Computed values

MACE-MPA-0 (machine-learned potential) gives BaMg2Zn2 [C2/m] (remark: without LO-TO splitting) a highest phonon wavenumber at q = 0 (without LO–TO splitting) of 212 cm^-1.
GGA-PBEsol gives chalcopyrite MgSiP2 [I-42d] (remark: without LO-TO splitting) a highest phonon wavenumber at q = 0 (without LO–TO splitting) of 480 cm^-1.
SevenNet-0 (machine-learned potential) gives Pb5Se4Te [R-3m] (-2% biaxial strain in the (0001) plane) (remark: without LO-TO splitting) a highest phonon wavenumber at q = 0 (without LO–TO splitting) of 139 cm^-1.
r²SCAN predicts that CsAlSe3 [Cc] (+1.6% biaxial strain in the (001) plane, other dimensions held) (remark: without LO-TO splitting) has a highest phonon wavenumber at q = 0 (without LO–TO splitting) of 403 cm^-1.
BLYP gives Heusler MnCo2Si (+4.5% (110) biaxial strain) (remark: without LO-TO splitting) a highest phonon wavenumber at q = 0 (without LO–TO splitting) of 301 cm^-1.
PET-OMAD-S (machine-learned potential) predicts that Zr2VB4 [Immm] (biaxially strained by +2.4% in the (001) plane, cell otherwise fixed) (remark: without LO-TO splitting) has a highest phonon wavenumber at q = 0 (without LO–TO splitting) of 877 cm^-1.
HSE gives SrCu2SiSe2Te2 [C2] (remark: without LO-TO splitting) a highest phonon wavenumber at q = 0 (without LO–TO splitting) of 411 cm^-1.
BEEF-vdW gives ordered GaAs0.8Sb0.2 [R3m] (external pressure of 6 GPa) (remark: without LO-TO splitting) a highest phonon wavenumber at q = 0 (without LO–TO splitting) of 281 cm^-1.
rVV10 predicts that YZnNS [R-3m] (remark: without LO-TO splitting) has a highest phonon wavenumber at q = 0 (without LO–TO splitting) of 414 cm^-1.
GGA-PBEsol predicts that AgNb2B6 [P6/mmm] (remark: without LO-TO splitting) has a highest phonon wavenumber at q = 0 (without LO–TO splitting) of 860 cm^-1.
rVV10 gives GaBr2Cl [P1] (remark: without LO-TO splitting) a highest phonon wavenumber at q = 0 (without LO–TO splitting) of 256 cm^-1.
HSE gives MgSc2Pd3 [P4/mmm] (remark: without LO-TO splitting) a highest phonon wavenumber at q = 0 (without LO–TO splitting) of 276 cm^-1.
GGA-PBEsol predicts that MgZn2S3 [P3m1] (remark: without LO-TO splitting) has a highest phonon wavenumber at q = 0 (without LO–TO splitting) of 379 cm^-1.
HSE gives ScZr2MgN [P4/mmm] (remark: without LO-TO splitting) a highest phonon wavenumber at q = 0 (without LO–TO splitting) of 527 cm^-1.
GGA-PBEsol gives Li3Sc3Ag3Al2Ga [Imm2] (+1% biaxial strain in the (001) plane) (remark: without LO-TO splitting) a highest phonon wavenumber at q = 0 (without LO–TO splitting) of 396 cm^-1.
r²SCAN gives B20 NiSi (-2.4% [001] uniaxial strain) (remark: without LO-TO splitting) a highest phonon wavenumber at q = 0 (without LO–TO splitting) of 399 cm^-1. In the lab, NiSi (Pnma) shows a highest zone-centre phonon of 398 cm⁻¹ (film, Raman scattering at room temperature).
HSE predicts that 2-MnP4 (remark: without LO-TO splitting) has a highest phonon wavenumber at q = 0 (without LO–TO splitting) of 555 cm^-1.
GGA-PBEsol gives BaZnO2 [R-3m] (external pressure of 1 GPa) (remark: without LO-TO splitting) a highest phonon wavenumber at q = 0 (without LO–TO splitting) of 754 cm^-1.
HSE predicts that RbNaCdSnS4 [I-4] (remark: without LO-TO splitting) has a highest phonon wavenumber at q = 0 (without LO–TO splitting) of 358 cm^-1.
GGA-PBEsol predicts that Sr6SnPbNF [F-43m] (remark: without LO-TO splitting) has a highest phonon wavenumber at q = 0 (without LO–TO splitting) of 374 cm^-1.
PET-MAD-S 1.6 (machine-learned potential) predicts that HfZr3V4Ge4 [I4mm] (remark: without LO-TO splitting) has a highest phonon wavenumber at q = 0 (without LO–TO splitting) of 298 cm^-1.
r2SCAN+rVV10 predicts that Ge3InGaTe6 [R3m] (lattice fixed to that of Ge3BiGaTe6) (remark: without LO-TO splitting) has a highest phonon wavenumber at q = 0 (without LO–TO splitting) of 196 cm^-1.
SevenNet-0 (machine-learned potential) gives HfInSn [Cmcm] (remark: without LO-TO splitting) a highest phonon wavenumber at q = 0 (without LO–TO splitting) of 134 cm^-1.
SevenNet-l3i5 (machine-learned potential) gives InGaNAs [Pm] (remark: without LO-TO splitting) a highest phonon wavenumber at q = 0 (without LO–TO splitting) of 418 cm^-1.